Computed values

According to DFT-PBE, Zn3Ga2O6 in #160 (-1% biaxial strain in the (0001) plane) has a calculated minimum direct band gap of 0.885 eV.
At the DFT-PBE level, ZrHfO4 in P21/m (on the lattice of ZrTiO4) shows a calculated minimum direct band gap of 4.647 eV.
At the GLLB-SC level, Ag2Al2SeS3 in #5 (-3% biaxial strain in the (001) plane) shows a calculated minimum direct band gap of 3.499 eV.
According to HSE06@PBE, GaAl3As4 in #8 (+4.5% shear strain between [001] and [010]) has a calculated minimum direct band gap of 1.602 eV. Experimentally, unstrained Ga0.25Al0.75As (alloy, F-43m) has a smallest direct gap of 2.42 eV (300 K, Schottky barrier photoresponse).
At the HSE06@PBE level, paraelectric LiNbO3 (+1.5% biaxial strain in the (0001) plane) shows a calculated minimum direct band gap of 4.468 eV. In experiments on unstrained LiNbO3 (R3c), the smallest direct gap is 4.12 eV (optical absorption).
At the DFT-HSE06 level, Pb3HgS3Se in #6 shows a calculated minimum direct band gap of 1.699 eV.
According to HSE06@PBE, rock salt PbTe (-2% uniaxial strain along [001]) has a calculated minimum direct band gap of 1.077 eV. Experiment gives unstrained PbTe (rocksalt, Fm-3m) a smallest direct gap of 0.32 eV (300 K, direct).
According to r2SCAN+D4, GaAlSe3 in #8 has a calculated minimum direct band gap of 1.325 eV.
At the DFT-PBE level, HfTi3O8 in Immm (+1.5% uniaxial strain along [010], other dimensions held) shows a calculated minimum direct band gap of 2.124 eV.
At the DFT-HSE06 level, an isolated sheet of MoSe2 (on the lattice of MoS2) shows a calculated minimum direct band gap of 2.458 eV.
According to HSE06@PBE, LaYO3 in P3m1 (at 20 GPa) has a calculated minimum direct band gap of 6.112 eV.
According to HSE06@PBE, TlSe-type KInS2 in #140 has a calculated minimum direct band gap of 3.192 eV.
At the GLLB-SC level, SnGe2Te3 in Cm shows a calculated minimum direct band gap of 0.575 eV.
According to HSE06@PBE, Sr2GaTaO6 in #87 (-3% uniaxial strain along [001], other dimensions held) has a calculated minimum direct band gap of 6.107 eV.
At the DFT-PBE level, In2GaP3 in Imm2 (+1.6% uniaxial strain along [010], other dimensions held) shows a calculated minimum direct band gap of 0.790 eV.
At the DFT-PBEsol level, stannite CuZn2GaS4 shows a calculated minimum direct band gap of 1.300 eV.
At the DFT-r2SCAN level, an isolated sheet of AgNbCl6 (on the lattice of NaNbCl6) shows a calculated minimum direct band gap of 1.766 eV.
At the HSE06@PBE level, Sn7CdO8 in #8 (remark: doubtful: the step to a band edge, which was taken from another method's bands, may not hold here) shows a calculated minimum direct band gap of 0.829 eV.
At the HSE06@PBE level, Cs2NaAuCl6 in #139 shows a calculated minimum direct band gap of 2.386 eV.
At the DFT-PBE level, Ge7S2Se5 in #12 (remark: doubtful: the gap is so narrow that the bands may be crossed or inverted) shows a calculated minimum direct band gap of 0.110 eV.
According to WC, Cs2PbGeBr6 in #225 has a calculated minimum direct band gap of 0.882 eV.
According to DFT-PBEsol, GeSi3O8 in #71 (-0.75% biaxial strain in the (001) plane) has a calculated minimum direct band gap of 3.949 eV.
According to GW (G0W0@PBE), WSTe in #160 (+1% biaxial strain in the (0001) plane) has a calculated minimum direct band gap of 1.846 eV.
At the DFT-HSE06 level, MgGeO2 in #129 shows a calculated minimum direct band gap of 2.244 eV.